Calculated properties

| formula | space group | case | functional | remark | result | observed |
|---|---|---|---|---|---|---|
| hexagonal BaH2 | - | - | PBE | doubtful: it includes the strain energy of another functional's geometry | ΔE (vs. Pnma phase) 22.96 meV/atom | - |
| WMoS2Se2 | No. 156 | - | vdW-DF-C09 | - | conduction-band effective mass 0.55 m_0 | - |
| La2NiAlO6 | No. 123 | - | MACE-MPA-0 (machine-learned potential) | - | volume per atom 11.4 A^3/atom | - |
| Zr4N4SO | Cm | - | LDA | - | calculated VBM–CBM gap 1.95 eV | - |
| Na2KScF6 | No. 225 | - | SevenNet-l3i5 (machine-learned potential) | - | volume per atom 18.3 A^3/atom | - |
| TiS3 | No. 11 | - | GW (G₀W₀@PBE) | - | calculated minimum direct band gap 0.984 eV | optical gap = 1.07 eV (at an unstated temperature, from the photocurrent's spectrum, on interconnected ribbons) |
| NiAs-type PdSb | - | at 1 GPa | PBEsol | - | volumetric strain -0.804 % | - |
| NbTi3Si2Ge2 | No. 47 | at 2.5 GPa | rSCAN | - | mean density of states in a window of roughly ±0.2 eV centred on EF 0.538 states/eV per atom | - |
| ScPb2NbO6 | No. 25 | +1.5% uniaxial strain along [010] | PBEsol | - | strain energy per atom 1.594 meV/atom; uniaxial normal stress (compression negative) 2.567 GPa | - |
| Ti4TaC5 | No. 166 | - | GFN1-xTB (tight binding) | - | elastic tensor component C44 170.4 GPa; Voigt-Reuss-Hill Poisson ratio ν_VRH 0.247; longitudinal wave velocity of the polycrystalline aggregate 7.930 km/s; polycrystalline transverse sound velocity 4.596 km/s; θD from elastic constants 720.9 K | - |
| AuAg2Bi2 | No. 64 | -1.2% biaxial strain in the (100) plane | r2SCAN | - | volume per atom 23.3 A^3/atom | - |
| α-PbO2-type TiO2 | - | - | PET-MAD-S 1.6+D3(BJ) (machine-learned potential) | - | volume per atom 10.1 A^3/atom | TiO2 (P42/mnm): volume = 10.41 Å³/atom (diffraction) |
| NiCu5 | No. 12 | - | WC | - | mean density of states in a window of roughly ±0.2 eV centred on EF 0.422 states/eV per atom | - |
| TaReSe3Te | No. 156 | - | LDA | - | mean density of states in a window of roughly ±0.2 eV centred on EF 0.787 states/eV per atom; maximum spin magnetic moment on a single atom 0.000 Bohr magnetons | - |
| TaNbO5 | No. 11 | +3% biaxial strain in the (001) plane | PBE | - | volume per atom 14.7 A^3/atom | - |
| Hf2N2S | P63/mmc | - | PET-OMAD-S (machine-learned potential) | - | volume per atom 13.9 A^3/atom | - |
| BeLa2Sb2S | No. 187 | on the lattice of BeLa2Sb2Se | PBE | - | calculated VBM–CBM gap 0.40 eV | - |
| ZrSi3O8 | No. 10 | - | PW91 | - | conduction-band effective mass 0.84 m_0 | - |
| CuAu-I ordered GaInAs2 | No. 115 | - | PBE | without LO-TO splitting | highest optical phonon frequency at Γ 231 cm⁻¹ | - |
| ScGaAl2N4 | No. 6 | - | MACE-MPA-0 (machine-learned potential) | - | wavenumber of the lowest-lying optical phonon at the Brillouin zone centre (negative if imaginary) 132.3 cm⁻¹ | - |
| InGa3As4 | No. 115 | - | PET-MAD-S 1.6 (machine-learned potential) | - | heat of formation -0.41 eV per atom | - |
| CdTiN2 | No. 166 | - | HSEsol | - | calculated VBM–CBM gap 1.77 eV | - |
| In2SeS | R3m | - | PBEsol+D3(BJ) | - | hole effective mass mh* harmonically averaged over directions 0.146 m_0; polycrystalline shear modulus in the Voigt-Reuss-Hill approximation 18.19 GPa; aggregate Young's modulus Y (VRH) 46.66 GPa; elastic tensor component C11 73.16 GPa; elastic tensor component C12 26.21 GPa | - |
| La2ScAlO6 | No. 123 | at 6 GPa | PBEsol | - | calculated VBM–CBM gap 2.81 eV | - |
| cubic LaAlO3 | - | -2% uniaxial strain along [001] | PBEsol+D4 | - | strain energy per atom 4.262 meV/atom; uniaxial normal stress (compression negative) -6.549 GPa | - |
| Al4PAs2Sb | No. 160 | - | LDA | - | conduction-band effective mass 0.34 m_0 | - |
| WNbS3Te | No. 187 | -1.6% uniaxial strain along [11-20] | PBE+D3(BJ) | - | cell length a 3.247 Å; length of lattice vector c 25.42 Å; density 7.239 g/cm³; average nearest-neighbor distance ⟨dNN⟩ 2.521 Å; smallest first-neighbour distance of niobium 2.446 Å; longest Nb–X distance (X = first-shell neighbor) 2.808 Å | - |
| GeSiO4 | No. 4 | - | HSE06@PBE | - | calculated VBM–CBM gap 6.09 eV | - |
| Zn2SSe | No. 31 | +1.6% biaxial strain in the (010) plane, other dimensions held | HSE06@PBE | - | calculated VBM–CBM gap 2.50 eV | - |
| BaMn2As2 | No. 139 | - | MACE-MPA-0 (machine-learned potential) | - | volume per atom 20.5 A^3/atom | - |
| Cu2CdSnO4 | P-31m | - | r2SCAN | - | mean density of states in a window of roughly ±0.4 eV centred on EF 0.137 states/eV per atom; energy relative to the P-3m1 ordering -259.9 meV/atom | - |
| InGaO3 | No. 161 | +4.5% uniaxial strain along [0001] | PBE+D3(BJ) | - | conduction-band effective mass 0.18 m_0 | - |